DFT results

Na2LiTlI4 (space group Cmmm) (under biaxial strain of -0.5% in the (010) plane) was studied in LDA, where its total (electronic + ionic) dielectric constant equals 12. Ta2ZrN3 (space group P63/mmc) was studied in PET-MAD-S 1.6 (machine-learned potential), where its frequency of the lowest Γ-point optical mode (negative values denote imaginary frequencies) equals 64.70 cm-1. Within LDA, Mo2RuNi (space group Cmmm) (remark: doubtful: it includes the strain energy of another functional's geometry) is found to have an E_f of 0.0 eV per atom. PtNi4 (space group I4/m) (under uniaxial strain of -1.5% in the [110] direction) was studied in GGA-PBEsol, where its frequency of the lowest Γ-point optical mode (negative values denote imaginary frequencies) equals 161.2 cm-1. Within HSE06, Ti6InSn2 (space group P-62m) is found to have an E_f of -0.2 eV per atom. ordered AlP0.8As0.2 (space group I-4) was studied in PET-OMat-S (machine-learned potential), where its C44 equals 58.43 GPa, its Hill-averaged Poisson ratio equals 0.260, its empirically estimated Vickers hardness equals 6.874 GPa, its isotropic aggregate V_P equals 7.358 km s⁻¹, its aggregate shear-wave velocity V_S equals 4.190 km s⁻¹ and its Debye temperature Θ_D from the average sound velocity equals 499.6 K. Ti4ZnInO2 (space group P-6m2) was studied in HSE06, where its bulk modulus equals 154 GPa. Ta2VMoC4 (space group R3m) was studied in GGA-PBEsol, where its bulk modulus equals 336 GPa. Within MACE-MPA-0 (machine-learned potential), TaZnGaAl (space group I-4m2) is found to have a frequency of the lowest Γ-point optical mode (negative values denote imaginary frequencies) of 116.4 cm-1. BeZn4S3Te2 (space group R3m) (under biaxial strain of -2% in the (10-10) plane) was studied in r²SCAN, where its frequency of the lowest Γ-point optical mode (negative values denote imaginary frequencies) equals 33.05 cm-1. M'-LuTaO4 (space group P2/c) (-2.4% biaxial strain in the (100) plane) was studied in GGA-PBEsol, where its frequency of the lowest Γ-point optical mode (negative values denote imaginary frequencies) equals 108.9 cm-1, its ⟨ε_∞⟩ equals 4.901 and its long-wavelength refractive index n_∞ averaged over polarisation directions equals 2.214. As measured, unstrained LuTaO4 (M'-type fergusonite, P2/a, P2/c) has an electronic permittivity of 4.18 (ceramic, 300 K, infrared reflectivity fit). MgYCu2 (space group Fm-3m) was studied in r²SCAN, where its volumetric mass density equals 5.509 g/cm3, its mean nearest-neighbor separation equals 2.865 Å, its cell parameter a equals 6.617 Å and its average distance from the Y site to its 8 nearest neighbors equals 2.865 Å.